Compound, Space group, Case, Functional, Remark, Result, experiment
cubic perovskite BaNbO3, Pm-3m, -, r²SCAN+rVV10, -, bulk modulus K 190 GPa, -
CsZnScS3, No. 63, -, G0W0 with the Bethe-Salpeter equation (from r²SCAN), -, lowest direct excitonic transition energy from G₀W₀ and the Bethe–Salpeter equation 3.50 eV; calculated exciton binding energy included in the optical gap 0.47 eV, -
Li3Ba2MgSb4, No. 115, -, r²SCAN+rVV10, -, ρ 5.02 g cm⁻³; E_hull (compound itself excluded from the hull) -27 meV/atom; E_coh 3.21 eV/atom; electronic DOS g(EF) 0.08 per eV per atom, -
MgFe2O4, Fd-3m, -, r²SCAN, -, bulk modulus K 173 GPa, "bulk modulus = 170.5 GPa (spinel, 300 K, powder XRD equation of state)"
L21 Ru2CrGe, -, -, r²SCAN, -, ΔEf -0.30 eV/atom, -
K2Pt3O8, No. 12, -, r²SCAN, -, elastic shear modulus 30 GPa; Young's modulus E 79 GPa, -
Sr2Hf7O16, No. 148, -, r²SCAN, -, ρ 8.92 g cm⁻³; E_hull (compound itself excluded from the hull) 4 meV/atom; E_coh 7.48 eV/atom, -
Dy3BiO3, No. 12, -, r²SCAN, 4f moments left out, magnetic moment 0.00 μB/atom, -
Ag2HgGeSeS3, No. 8, Pd dopant on an Ag site, "r²SCAN, against HSE06's band edges", -, donor ionisation energy (EC − ED) 0.45 eV; distance of the deepest charge transition level from the closer band edge 0.45 eV; acceptor ionisation energy (EA − EV) 1.00 eV; classical capture barrier 0.11 eV; acceptor PL peak energy 0.33 eV, -
Ti2Zn3Al3, No. 47, -, r²SCAN, 38% if the elements aren't told apart, Wulff area ratio A_{hkl}/A_total for the dominant form 31 %, -
CaBe2N2, No. 140, -, DD-RSH-CAM, -, calculated energy gap 4.47 eV, -
Ba2Sc2O5, No. 55, -, r²SCAN, -, depth of the hole polaron level 1.35 eV; STH binding energy 0.51 eV, -
Mn3V2O8(131), No. 64, -, r²SCAN+U, -, surface energy σ 0.76 J/m^2, -
Mn6Ga2N, No. 123, -, r²SCAN, -, calculated energy gap 0.00 eV, -
Th2CN, No. 166, -, GGA-PBEsol, -, elastic shear modulus 86 GPa; Young's modulus E 220 GPa, -
Tb2GaTe, No. 63, -, HSE, 4f levels left out, calculated energy gap 0.00 eV, -
CaLu2O4, Pnma, (201) surface, r²SCAN, may be polar, surface energy σ 1.38 J/m^2, -
V8GaC4, No. 12, -, DFT-LDA, -, ρ 6.28 g cm⁻³; E_hull (compound itself excluded from the hull) 33 meV/atom; electronic DOS g(EF) 0.77 per eV per atom, -
DyPaO4, No. 123, -, HSE, 4f levels left out, calculated energy gap 4.03 eV, -
D019 Fe3Sn, -, -, r²SCAN, -, ΔEf 0.07 eV/atom, -
Cu3VO6, No. 36, -, "r²SCAN, with HSE06's ε∞", -, low-frequency dielectric constant 11.3, -
BaZnOS, No. 63, -, r²SCAN+rVV10, -, magnetic moment 0.00 μB/atom, -
L12 ScPt3, No. 221, -, r²SCAN+rVV10, -, ρ 16.82 g cm⁻³; E_hull (compound itself excluded from the hull) -137 meV/atom; E_coh 6.76 eV/atom; electronic DOS g(EF) 0.72 per eV per atom, -
NbAl(010), No. 65, -, r²SCAN, -, r²SCAN ΔE_ads(H) -0.248 eV, -
CsV3O8, No. 11, -, r²SCAN, -, bulk modulus K 32 GPa, -
La2OSe2, P21/c, -, r²SCAN, -, ρ 6.05 g cm⁻³; E_hull (compound itself excluded from the hull) -4 meV/atom; E_coh 6.03 eV/atom, -
ordered Ge0.75Si0.25, No. 115, -, HSE, -, calculated direct band gap 1.18 eV; bandgap calculated with spin–orbit coupling (SOC) 0.83 eV, -
BaGa2B2O7, No. 63, -, "an optimally tuned hybrid (PBE-based, with a spin-orbit correction)", -, calculated optimally tuned hybrid-functional separation between the lowest direct gap and the fundamental gap 0.02 eV, -
Y3SCl3, No. 148, -, r²SCAN+rVV10, -, ΔEf -2.21 eV/atom, -
Sc4As3Te, Cmmm, -, r²SCAN, -, bulk modulus K 86 GPa, -
TiNbBe4, F-43m, -, r²SCAN, the magnetic order is undecided, magnetic moment 0.00 μB/atom, -
Rh2Zn3Sn2, P63/mmc, -, r²SCAN, -, ρ 8.95 g cm⁻³; E_hull (compound itself excluded from the hull) 98 meV/atom; E_coh 3.41 eV/atom; electronic DOS g(EF) 0.33 per eV per atom, -